First-principles data

wurtzite lithium chloride by B3PW91 => calculated minimum direct energy gap 7.730 eV; vs experiment: LiCl (rock salt, Fm-3m): band gap = 9.4 eV (mostly low-temperature values)
AlCuAgPt (Pmmm) by PBEsol => lattice parameter a 3.601 Å, lattice constant b 3.851 Å, c lattice constant 4.090 Å, crystal density 11.52 g/cm³, average nearest-neighbor distance ⟨dNN⟩ 2.636 Å
ordered Ta₀.₅Nb₀.₅Ni₃ (Pmm2), biaxially strained by +1.5% in the (100) plane, cell otherwise fixed by PBE => N(E) within ~0.2 eV of EF 0.670 states/eV per atom, E_strained − E_unstrained 7.990 meV atom⁻¹, average of the two in-plane principal stresses (tension taken as positive) 6.919 GPa
PtCr₃ (P6₃/mmc) by revTPSS => volume per atom 12.3 A^3/atom; vs experiment: PtCr3 (Pm-3n): volume = 13.08 Å³/atom (diffraction)
barium chloride (Pnma), (100)-plane biaxial strain: -0.75% by PBEsol => volume per atom 28.0 A^3/atom; vs experiment: unstrained BaCl2 (Pnma): volume = 29.24 Å³/atom (diffraction)
TiWCoAl5 (P4/mmm) by r2SCAN => ΔEf -0.19 eV atom⁻¹
L12 Pd3Au (Pm-3m) by RPBE => N(E) within ~0.2 eV of EF 1.285 states/eV per atom
CrMo₂Zr (P2/m) by PBEsol => N(E) within ~0.2 eV of EF 0.804 states/eV per atom, Fermi velocity averaged over the Fermi surface 4.700 10⁵ m/s
Co₃Pd (Cmmm) by MACE-MPA-0 (machine-learned potential) => volume per atom 12.2 A^3/atom
GST124, nanosheet by HSEsol => calculated minimum direct energy gap 0.741 eV
niobium oxide diiodide (C2), uniaxial [001] strain of -3% by PBE+D3(BJ) => softest optical mode frequency at q = 0 (negative if unstable) 52.32 cm⁻¹
TiNbSnSrO₆ (F-43m) by r2SCAN => N(E) within ~0.2 eV of EF 0.260 states/eV per atom
GaBP₂ (R3m), (0001)-plane biaxial strain: -0.8% by PET-OMat-S (machine-learned potential) => E_strained − E_unstrained 1.428 meV atom⁻¹, average of the two in-plane principal stresses (tension taken as positive) -1.778 GPa
LiNbO3-type ZnGeO3 (R3c), -2% biaxial strain in the (0001) plane by rigid-ion Morse (force field) => E_strained − E_unstrained 11.80 meV atom⁻¹, average of the two in-plane principal stresses (tension taken as positive) -10.27 GPa
NbTi2VSi4 (Pmmm) by PBE => volume per atom 14.7 A^3/atom
Cd3Se2Te (P-3m1) by PET-OMat-S (machine-learned potential) => ΔEf -0.40 eV atom⁻¹